Simulation summary

amorphous HfO2 with a surface OH density of 6.7 nm⁻², C atom (bonded to 3 H and C) of intact adsorbed BuNH2, coverage 0.84 per nm² by PBEsol ΔSCF on r²SCAN+rVV10 geometries (remark: its lab check passed, but had no case like this; one small patch, and a learned potential made the glass) => carbon 1s ionisation energy referred to the adsorbate-free surface's vacuum level after calibration against a single measured line 289.81 eV
gas-phase reaction Zr(tBu)Cl3 → ZrCl3 + tBu by PBE0-D3(BJ) (remark: not checked against measurements) => reaction enthalpy for bond cleavage at 298 K 244.3 kJ mol⁻¹, entropy of reaction at 298 K and 1 bar 185 J/(mol K)
Si(111) covered by 1 ML H (one per top Si atom), etch step Cl2(g) → Cl (on a further Si) + Cl (on a further Si), with the surface's Si-Si and Si-Si and Si-H parted (the first reaction of Cl2 near the Si-Si back bond of (*Si)2SiCl2; once the site has reacted with 1 HCl), 1.15 nm² cell by RPBE//r²SCAN+rVV10 (remark: r2SCAN+rVV10 missed its lab check on barriers; another bond may react more easily) => barrier height measured from the adsorbed state 0.72 eV, TS energy relative to separated reactants 0.92 eV, reverse activation barrier, Ea,rev 1.17 eV, max_(i<j) (Ej − Ei) along the reaction path 0.92 eV
adsorbed TaBr4 on ε-TaN(10-11) (N termination) by optB88-vdW//rev-vdW-DF2 (remark: the same calculation in rev-vdW-DF2 missed its lab check on binding energies; some starts fell apart, so it may be short-lived) => harmonic free energy of adsorption at 10 Pa and 200 °C -3.96 eV, harmonic free energy of adsorption at 10 Pa and 300 °C -3.66 eV, harmonic free energy of adsorption at 10 Pa and 400 °C -3.36 eV
Mo in Im-3m, free-standing 2.9 nm thick (110) film, 13 atomic layers, with 7.1 N atoms/nm² adsorbed in an ordered layer on the top face by r2SCAN meta-GGA => relaxed interlayer distance between layers 1 and 2 from the top 2.229 angstrom, relaxed interlayer distance between layers 2 and 3 from the top 2.236 angstrom, relaxed interlayer distance between layers 3 and 4 from the top 2.230 angstrom
Si-doped monoclinic ZrO2 (P21/c) with 18.8% of cation sites substituted, stress-free, one quasi-random Zr26Si6O64 cell by r2SCAN meta-GGA (remark: not checked against measurements; the monoclinic phase is strongly distorted; a more distorted form of the stress-free monoclinic phase is lower) => smallest of the three pseudocubic lattice parameters 5.053 angstrom, intermediate pseudocubic lattice constant 5.088 angstrom, longest pseudocubic lattice constant 5.345 angstrom
initially bare C-type (bixbyite) In2O3(111) after 2-for-1 substitution of Cl for O at 5.1 O sites per square nanometer, reaction O(surface) + 2 HCl(g) → 2 Cl(surface) + H2O(g), 1.78 nm² cell by r²SCAN+rVV10 (remark: not checked against measurements; a rebuilt layer, which a real surface needn't reach) => mean differential reaction energy over the range from zero to this coverage -1.96 eV, average ΔE of reaction over the coverage range from 3.4 per nm² to the present coverage -1.08 eV
hafnon (HfSiO4), P-vacancy pair (P_Si–V_O), in its lowest form at each charge by HSE06 hybrid DFT (remark: not checked against measurements) => algebraically smallest eigenvalue of Pij, the elastic dipole tensor, in the -1 charge state with EF at the valence-band edge (positive if the crystal expands) 1.4 eV, middle of the three eigenvalues of the elastic dipole P, charge state q = -1, Fermi level pinned at the VBM, P > 0 for expansion 1.6 eV, maximum eigenvalue of the elastic dipole tensor Pij for q = -1 and EF = E_VBM (positive = expansive) 5.0 eV
amorphous In-Ga-Zn oxide (In:Ga:Zn = 1:1:4), O atom (neighbours Ga at 1.82 Å (which has 3 O), In at 2.07 Å (5 O), Zn at 2.11 Å (4 O); 4.0 Å from the defect) at an O vacancy holding one H (charge 0; as H on metal; the missing O was bonded to 2 Ga and 2 Zn; nearest metals Zn at 1.4 Å, Ga at 1.9 Å, Ga at 2.3 Å, Zn at 2.6 Å and Zn at 3.0 Å) by HSE06 on r²SCAN geometries (remark: a learned potential made the glass; this form is never the stable one in HSE06) => l = 0 component of the spin population in the atom's PAW augmentation sphere 0.005 electrons, p-orbital spin population in the atom's PAW sphere 0.114 electrons
dissociation of adsorbed SiHCH3 into adsorbed SiCH3 and H on the Co/Si-terminated CoSi(100) surface by RPBE//rev-vdW-DF2 (remark: not checked against measurements) => ΔrE for separately adsorbed species 0.28 eV
In-Ga-Zn oxide (amorphous, 2:1:3 metal atomic ratio), In atom (bonded to 6 O; 3.55 Å from the defect) at an O vacancy (charge 0; the missing O was bonded to 1 In and 2 Zn; nearest metals In at 1.2 Å, Zn at 2.3 Å, Zn at 2.4 Å, In at 3.0 Å and Zn at 3.1 Å) by LAK on r²SCAN geometries (remark: such values missed their lab check, which had only other elements; a learned potential made the glass; includes a lasting rearrangement of the glass) => C_Q(¹¹⁵In) -129 MHz
beta-Si3N4 in P6_3/m, hexagonal by optB88-vdW//rev-vdW-DF2 (remark: not checked against measurements; has imaginary modes) => enthalpy of formation -1.21 eV per atom; vs experiment: formation enthalpy = -828 kJ/mol (powder, 298.15 K, fluorine combustion calorimetry)
atomic Si adsorbed on Ru/Si-terminated CsCl-type RuSi(110) by rev-vdW-DF2 => d(Si_ads–Ru_surf), shortest 2.34 angstrom, shortest adsorbate-surface Si-Si bond length 2.81 angstrom
amorphous In-Ga-O with In:Ga = 1:1, O atom (bonded to 4 In; 3.04 Å from the defect) at an O vacancy (charge +2; the missing O was bonded to 3 In; nearest metals In at 1.9 Å, In at 2.3 Å, In at 2.4 Å, In at 3.1 Å and Ga at 3.2 Å) by r2SCAN meta-GGA (remark: such values missed their lab check; a learned potential made the glass) => NQCC C_Q for ¹⁷O 1.53 MHz, η (EFG) 0.68
H2O2 adsorbed on Cu(111) by RPBE//rev-vdW-DF2 (remark: the same calculation in rev-vdW-DF2 missed its lab check) => adsorption energy E_ads (negative = bound) 0.07 eV, ΔEf [H2O(g)/H2(g) reference] 3.56 eV
amorphous InGaZnO4 with a surface OH density of 6.9 nm⁻², Si atom (in ClHSi; bonded to H and Cl, and to 2 O of the surface) of the adsorbed product of the step O-H* + O-SiHCl2* → (O)2SiHCl* + HCl (earlier: SiHCl3 binds at O-H and loses Cl as HCl), coverage 0.86 per nm² by r²SCAN on r²SCAN+rVV10 geometries (remark: one small patch, and a learned potential made the glass; the surface is metastable, as it has a lower form; the product may have lower forms) => atoms-in-molecules (AIM) charge on Si in the ground state 3.00 e, Bader charge on core-ionised Si, counting the hole's positive charge 2.75 e, Bader electron gain ΔN of the adsorbate in response to core ionization (overestimates the transferred charge) 0.48